Simulation summary

formula; space group; method; V/N [A^3/atom]; experiment
Hf2Rh3In2; R-3m; r2SCAN; 18.6; -
Zr4NiPd; P4/mcc; r2SCAN; 19.3; -
ordered Ba0.8Ca0.2H2; R-3m; r2SCAN; 19.5; -
Ti3FeRh4; C2/m; r2SCAN; 14.3; -
K3HgF7; Cm; r2SCAN; 17.4; -
ScZr2Ge2; P4/mbm; r2SCAN; 19.6; -
TaCuGe2; P4/nmm; r2SCAN; 15.1; -
C17H16OS; P-1; r2SCAN+rVV10; 9.3; -
Tl2Ba(CO3)2; R-3m; r2SCAN; 17.2; -
BaMn2V2O8; R-3; r2SCAN+U; 13.3; BaMn2V2O8 (I41/acd): volume 13.03 Å³/atom (diffraction)
C14H9Cl3N2; P-1; r2SCAN+rVV10; 11.1; -
CsLu2F8; Cmmm; r2SCAN; 15.2; -
C12H12B2F4N4O; P2_1; r2SCAN+rVV10; 9.4; -
Au2InSb; R-3m; r2SCAN; 22.9; -
YTa2Ru2; I4/mmm; r2SCAN; 20.0; -
Ba8Mg2In; Immm; r2SCAN; 48.3; -
LaY3Al8; R3m; r2SCAN; 20.8; -
Rb3Tl3As2; Cmcm; r2SCAN+rVV10; 34.1; -
Ni2CuSi4; R-3m; r2SCAN; 13.2; -
InBi; P4/nmm; r2SCAN+rVV10; 30.5; volume 29.88 Å³/atom (diffraction)
Hf2VNi; P4/mmm; r2SCAN; 17.1; -
GdZnGa; P6_3/mmc; r2SCAN; 20.4; -
Mg2Rh5Si3; Cmc2_1; r2SCAN; 14.2; -
C8H15NO6; P1; r2SCAN+rVV10; 8.3; -
NaCaTlPb; F-43m; r2SCAN; 28.3; -
AgGaCr2O8·2H2O; P-1; r2SCAN; 10.5; -
Cu8Ge3; C2/m; r2SCAN; 12.6; -
Mn3Ni3As2P; P-62m; r2SCAN; 13.1; -
Sr2CrNpO6; P-1; r2SCAN+U; 13.4; -
C30H39N3O7; P1; r2SCAN+rVV10; 8.8; -
La2NiAg2; C2/m; r2SCAN; 24.8; -
Nb2FeRh5; Pbam; r2SCAN; 14.3; -